DFT results

TiAu2 (space group I4/mmm), +1.6% biaxial strain in the (001) plane by DFT-PBEsol (remark: without LO-TO splitting) => maximum zone-center phonon frequency (no LO-TO splitting) 229 cm-1
YGaAlN3 (space group P3m1, #156) by DFT-PBEsol (remark: without LO-TO splitting) => maximum zone-center phonon frequency (no LO-TO splitting) 658 cm-1
W6Mo (space group Fmmm, #69) by GFN1-xTB (tight binding) (remark: without LO-TO splitting) => maximum zone-center phonon frequency (no LO-TO splitting) 219 cm-1
beta-InSe (space group P63/mmc, #194) by PBE+D3 (remark: without LO-TO splitting) => maximum zone-center phonon frequency (no LO-TO splitting) 227 cm-1; vs expt.: highest zone-centre phonon = 227 cm⁻¹ (micro-Raman at room temperature)
TaSe2 (space group R-3m), on the lattice of TaS2 by PBE+D3(BJ) (remark: without LO-TO splitting) => maximum zone-center phonon frequency (no LO-TO splitting) 287 cm-1
InGaAl2O6 (space group R3, #146) by MACE-MPA-0+D3(BJ) (machine-learned potential) (remark: without LO-TO splitting) => maximum zone-center phonon frequency (no LO-TO splitting) 686 cm-1
Zn2CdSnO4 (space group P4mm, #99) by MACE-MPA-0 (machine-learned potential) (remark: without LO-TO splitting) => maximum zone-center phonon frequency (no LO-TO splitting) 528 cm-1
wurtzite CdTe (space group P63mc, #186), biaxially strained by -0.8% in the (0001) plane by WC (remark: without LO-TO splitting) => maximum zone-center phonon frequency (no LO-TO splitting) 158 cm-1; vs expt.: unstrained CdTe (F-43m): highest zone-centre phonon = 141 cm⁻¹ (Raman scattering)
KScN2I2 (space group P4/mbm, #127) by optB88-vdW (remark: without LO-TO splitting) => maximum zone-center phonon frequency (no LO-TO splitting) 1772 cm-1
Zn2SSe (space group P3m1), at 2 GPa by DFT-PBEsol (remark: without LO-TO splitting) => maximum zone-center phonon frequency (no LO-TO splitting) 314 cm-1
elpasolite Cs2LiLaI6 by SevenNet-0 (machine-learned potential) (remark: without LO-TO splitting) => maximum zone-center phonon frequency (no LO-TO splitting) 143 cm-1
AlSb, uniaxial ε_[111] = -3%, ε⊥ = 0 by DFT-PBE (remark: without LO-TO splitting) => maximum zone-center phonon frequency (no LO-TO splitting) 319 cm-1; vs expt.: unstrained AlSb (F-43m): highest zone-centre phonon = 319 cm⁻¹ (infrared reststrahlen reflectivity)
TaWGe2 (space group R-3m) by PET-OMAD-S (machine-learned potential) (remark: without LO-TO splitting) => maximum zone-center phonon frequency (no LO-TO splitting) 246 cm-1
Hf2ZrCN2 (space group P3m1) by PET-OMAD-S (machine-learned potential) (remark: without LO-TO splitting) => maximum zone-center phonon frequency (no LO-TO splitting) 624 cm-1
CaHf2O5 (space group Cmcm, #63) by SevenNet-l3i5 (machine-learned potential) (remark: without LO-TO splitting) => maximum zone-center phonon frequency (no LO-TO splitting) 706 cm-1
delafossite CuInO2 (space group R-3m, #166), biaxially strained by +0.75% in the (11-20) plane by DFT-PBEsol (remark: without LO-TO splitting) => maximum zone-center phonon frequency (no LO-TO splitting) 643 cm-1; vs expt.: unstrained CuInO2 (3-layer polytype, R-3m): highest zone-centre phonon = 678 cm⁻¹ (powder, Raman)
ordered HgSe0.5Te0.5 (space group P3m1, #156) by DFT-PBEsol (remark: without LO-TO splitting) => maximum zone-center phonon frequency (no LO-TO splitting) 161 cm-1
ZrTa2Nb2N5 (space group R-3m, #166) by PET-OMat-S (machine-learned potential) (remark: without LO-TO splitting) => maximum zone-center phonon frequency (no LO-TO splitting) 520 cm-1
SnWO5 (space group Pc) by PET-MAD-S 1.6 (machine-learned potential) (remark: without LO-TO splitting) => maximum zone-center phonon frequency (no LO-TO splitting) 941 cm-1
Ti2VCN2 (space group P-3m1, #164) by SevenNet-0 (machine-learned potential) (remark: without LO-TO splitting) => maximum zone-center phonon frequency (no LO-TO splitting) 533 cm-1
MoSTe (space group R3m), +3.6% biaxial strain in the (0001) plane, other dimensions held by PET-OMat-S+D3(BJ) (machine-learned potential) (remark: without LO-TO splitting) => maximum zone-center phonon frequency (no LO-TO splitting) 396 cm-1
GeS, sheet, +2.4% uniaxial strain in its plane, at right angles to a shortest lattice vector, other dimensions held by PET-OMAD-S (machine-learned potential) (remark: without LO-TO splitting) => maximum zone-center phonon frequency (no LO-TO splitting) 336 cm-1
Na2HgO2 (space group I4/mmm, #139) by DFT (LDA) (remark: doubtful; without LO-TO splitting) => maximum zone-center phonon frequency (no LO-TO splitting) 648 cm-1
WS2, nanosheet by DFT-PBE (remark: without LO-TO splitting) => maximum zone-center phonon frequency (no LO-TO splitting) 428 cm-1
CuInSe2 (space group P3m1, #156) by vdW-DF-cx (remark: without LO-TO splitting) => maximum zone-center phonon frequency (no LO-TO splitting) 225 cm-1; vs expt.: CuInSe2 (I-42d): highest zone-centre phonon = 212 cm⁻¹ (unpolarised far-infrared reflectivity)
FeSe, nanosheet, isotropic in-plane strain of +1.5% by PET-OMat-S (machine-learned potential) (remark: without LO-TO splitting) => maximum zone-center phonon frequency (no LO-TO splitting) 302 cm-1
Bi2S3 (space group R-3m, #166), biaxially strained by -1.5% in the (0001) plane by rev-vdW-DF2 (remark: without LO-TO splitting) => maximum zone-center phonon frequency (no LO-TO splitting) 267 cm-1
NiW (space group Pmm2, #25) by PET-OMat-S (machine-learned potential) (remark: without LO-TO splitting) => maximum zone-center phonon frequency (no LO-TO splitting) 239 cm-1
InGaO3 (space group R-3c, #167) by DFT-PBE (remark: without LO-TO splitting) => maximum zone-center phonon frequency (no LO-TO splitting) 626 cm-1
Ru by rev-vdW-DF2 (remark: without LO-TO splitting) => maximum zone-center phonon frequency (no LO-TO splitting) 261 cm-1
TiTaGe2Si2 (space group F222, #22) by MACE-MPA-0 (machine-learned potential) (remark: without LO-TO splitting) => maximum zone-center phonon frequency (no LO-TO splitting) 367 cm-1
PbAl2ZrO6 (space group R32) by SevenNet-l3i5 (machine-learned potential) (remark: without LO-TO splitting) => maximum zone-center phonon frequency (no LO-TO splitting) 740 cm-1